First-principles data

| compound | space group | system | functional | remark | computed band gap [eV] | lab value |
|---|---|---|---|---|---|---|
| Zr4N2O5 | #108 | - | r2SCAN | - | 2.8 | - |
| MgPSe3 | #148 | - | HSE06+D3(BJ) | - | 3.0 | - |
| Hg4Sr2Ba | #71 | biaxially strained by -4.5% in the (001) plane | r2SCAN | - | 0.0 | - |
| PbCu2Zr | #194 | at the lattice parameters of ZrCu2Sn | OFR2 | - | 0.0 | - |
| SrMgAg2Au3 | C2 | on the lattice of CaMgAg2Au3 | HSE12s | - | 0.0 | - |
| AlCrF6 | #148 | - | QSGW | - | 10.7 | - |
| β-GaSe | P63/mmc | +1% uniaxial strain along [0001], other dimensions held | HSE06+D3 | - | 2.0 | unstrained GaSe (P63/mmc): band gap = 2.0 eV |
| Zn3Hg2Se4Te | #160 | - | r2SCAN50 | - | 2.9 | - |
| In3BN4 | #44 | - | HSE06 | - | 0.9 | - |
| CoNbSe2 | #115 | biaxially strained by +3.6% in the (001) plane | rVV10+SOC | - | 0.0 | - |
| In3ScSr2O8 | #166 | at the lattice parameters of Sr2In3GaO8 | r2SCAN+rVV10 | - | 2.7 | - |
| Ru4Pd4Ni | I4/mmm | +3% uniaxial strain along [001], other dimensions held | LDA (VWN) | - | 0.0 | - |
| C6H2F4 | #14 | external pressure of 8 GPa | HSE06+D3(BJ) | - | 4.6 | - |
| GeSi7 | Cm | +1.6% biaxial strain in the (010) plane | GW (G0W0 from PBEsol) | - | 0.9 | - |
| GeSi3C3Sn | P3m1 | -3% uniaxial strain along [0001] | M06-SX | - | 0.0 | - |
| Lu3PdNi2 | P4/mmm | - | HSE06 | - | 0.0 | - |
| YTiPt6 | P4/mmm | +3.38% shear strain between [110] and [001] | r2SCAN+SOC | - | 0.0 | - |
| W2SSe2Te | #156 | +1.6% biaxial strain in (0001), no Poisson relaxation | GW (G0W0 from r2SCAN) | - | 0.9 | - |
| CuRbC2 | #123 | - | r2SCAN | - | 2.0 | - |
| 36H-SiC | - | biaxially strained by -2.25% in the (0001) plane | GFN1-xTB (tight binding) | doubtful: the cell may not be fully relaxed | 2.1 | unstrained SiC (3C): band gap = 2.3 eV (indirect; same value listed for 0 K and room temperature) |
| Al3Ga3N4P2 | #156 | -4.5% strain along [11-20], no Poisson relaxation | r2SCAN | - | 0.0 | - |
| Cu3Na3P2S8 | #1 | - | PBEsol+D3 | - | 1.9 | - |
| CH4N2O | #129 | - | r2SCAN+D3(BJ) | - | 5.3 | - |
| Ni2PdCo3Fe2 | #65 | - | HISS | - | 0.0 | - |